Computed values

DFT-PBE run on L12 Ni₃Ge, at 6 GPa finished: calculated band gap Eg = 0.00 eV
GFN1-xTB (tight binding) run on NbW3S8 (Pmm2), +2.25% shear strain between [100] and [001] finished: calculated band gap Eg = 0.00 eV
HSE06@PBE run on ZnRb₃Cl₅ (I4/mcm, #140) finished: calculated band gap Eg = 5.74 eV
rev-vdW-DF2 run on Nb₂TaC₃ (Immm, #71) finished: calculated band gap Eg = 0.00 eV
DFT (LDA) run on Ru₃LuB₂ (P6/mmm, #191), (0001) plane strained biaxially by -1.5% finished: calculated band gap Eg = 0.00 eV; vs experiment: unstrained Ru3LuB2 (P6/mmm): band gap = 0 eV (a metal, no gap)
DFT (LDA) run on Pt₈GeSi₃ (P2/m, #10), (001) plane strained biaxially by +0.5% finished: calculated band gap Eg = 0.00 eV
DFT-PBEsol run on SnPbSc₂O₆ (R-3, #148) finished: calculated band gap Eg = 3.13 eV
HSE06@PBE run on cubic ZnSe, -2.4% [110] uniaxial strain finished: calculated band gap Eg = 2.29 eV; vs experiment: ZnSe (F-43m): band gap = 2.7 eV (p-type)